When monoclinic Ge3Si (space group C2/m, #12) is calculated with PBE (remark: without LO-TO splitting), the highest Γ-point phonon frequency is 446 cm⁻¹.

We ran PET-OMat-S (machine-learned potential) on tetragonal Sr2MnCoO6 (space group P4/mmm, #123) (remark: without LO-TO splitting) and found that its highest Γ-point phonon frequency is 484 cm⁻¹.

We ran PBEsol on tetragonal NaAgCl2 (space group P4/mmm, #123) (biaxial ε∥ = +2.4%, (110) plane) (remark: without LO-TO splitting) and found that its highest Γ-point phonon frequency is 227 cm⁻¹.

We ran MACE-MPA-0 (machine-learned potential) on RuNiSi2 (space group P21) (-2% uniaxial strain along [001]) (remark: without LO-TO splitting) and found that its highest Γ-point phonon frequency is 379 cm⁻¹.

When fluorite-type nickel disilicide (uniaxial [110] strain of -3%, laterally clamped) is calculated with GFN1-xTB (tight binding) (remark: without LO-TO splitting), the highest Γ-point phonon frequency is 234 cm⁻¹.

We ran optB86b-vdW on hexagonal diamond silicon (space group P6_3/mmc, #194) (biaxial ε∥ = +3%, (0001) plane) (remark: without LO-TO splitting) and found that its highest Γ-point phonon frequency is 488 cm⁻¹. When unstrained Si (4-layer polytype, P63/mmc) is measured, the highest zone-centre phonon is 516 cm⁻¹ (powder, Raman at room temperature).

We ran PBEsol on a nanosheet of GeSb2Se4 (remark: without LO-TO splitting) and found that its highest Γ-point phonon frequency is 220 cm⁻¹.

When trigonal Cd3SSeTe (space group P3m1, #156) (biaxial ε∥ = -1.5%, (0001) plane) is calculated with PET-OMat-S (machine-learned potential) (remark: without LO-TO splitting), the highest Γ-point phonon frequency is 258 cm⁻¹.

When B2 ScAl (space group Pm-3m) is calculated with r2SCAN (remark: without LO-TO splitting), the highest Γ-point phonon frequency is 294 cm⁻¹.

When beta-tin is calculated with PBE+D3(BJ) (remark: without LO-TO splitting), the highest Γ-point phonon frequency is 128 cm⁻¹. As measured, Sn (I41/amd) has a highest zone-centre phonon of 126.6 cm⁻¹ (β-Sn, Γ5 mode, zero-pressure value of fit to pressure data, Raman spectroscopy).

We ran GFN1-xTB (tight binding) on trigonal InGaAlP3 (space group P3m1, #156) (remark: without LO-TO splitting) and found that its highest Γ-point phonon frequency is 379 cm⁻¹.

When Sn5Se2Te3 (space group R-3m) is calculated with PET-OMat-S (machine-learned potential) (remark: without LO-TO splitting), the highest Γ-point phonon frequency is 147 cm⁻¹.

We ran GFN1-xTB (tight binding) on rhombohedral InAlPAs (space group R3m, #160) (at the lattice parameters of InGaPAs) (remark: without LO-TO splitting) and found that its highest Γ-point phonon frequency is 355 cm⁻¹.

We ran PBE on orthorhombic SiGe (space group Imm2, #44) (remark: without LO-TO splitting) and found that its highest Γ-point phonon frequency is 462 cm⁻¹. In the lab, Si0.5Ge0.5 (diamond-type random alloy, Fd-3m) shows a highest zone-centre phonon of 490 cm⁻¹ (film, 300 K, Raman scattering).

We ran PET-OMAD-S (machine-learned potential) on tetragonal GeBiInTe4 (space group I-4m2, #119) (remark: without LO-TO splitting) and found that its highest Γ-point phonon frequency is 125 cm⁻¹.

We ran SevenNet-0 (machine-learned potential) on tetragonal Co2RuPtCu4 (space group P4mm, #99) (remark: without LO-TO splitting) and found that its highest Γ-point phonon frequency is 251 cm⁻¹.

When trigonal CoAg2Al (space group P3m1, #156) is calculated with PBEsol (remark: without LO-TO splitting), the highest Γ-point phonon frequency is 330 cm⁻¹.

When TiNi (space group P4/mmm) is calculated with PBE (remark: without LO-TO splitting), the highest Γ-point phonon frequency is 209 cm⁻¹.

We ran PET-OMAD-S+D3(BJ) (machine-learned potential) on HgZnS2 (space group P3m1) (-0.5% biaxial strain in the (10-10) plane) (remark: without LO-TO splitting) and found that its highest Γ-point phonon frequency is 343 cm⁻¹.

We ran PBEsol on tetragonal CdZn3O4 (space group P4/mmm, #123) (remark: without LO-TO splitting) and found that its highest Γ-point phonon frequency is 508 cm⁻¹.

We ran PBE+D4 on a nanosheet of bismuth telluride (under an in-plane biaxial strain of +2.25%) (remark: without LO-TO splitting) and found that its highest Γ-point phonon frequency is 141 cm⁻¹.

We ran MACE-MPA-0 (machine-learned potential) on In2TiAlSbAs3 (space group Cm) (remark: without LO-TO splitting) and found that its highest Γ-point phonon frequency is 302 cm⁻¹.

We ran PBE on tetragonal K2Ag2SeTe (space group P4mm, #99) (biaxial ε∥ = +2%, (001) plane) (remark: without LO-TO splitting) and found that its highest Γ-point phonon frequency is 123 cm⁻¹.

We ran CHGNet 0.3.0 (machine-learned potential) on L10 PtZn (at 9 GPa) (remark: doubtful: it relaxed to a cell whose proportions differ from the given one's by over 8%; without LO-TO splitting) and found that its highest Γ-point phonon frequency is 158 cm⁻¹.